β-GeS2 (P21/c), no spin by r²SCAN+rVV10 -> volume 25.8 Å³/atom [lab value: GeS2 (P21/c): volume = 25.78 Å³/atom (diffraction)]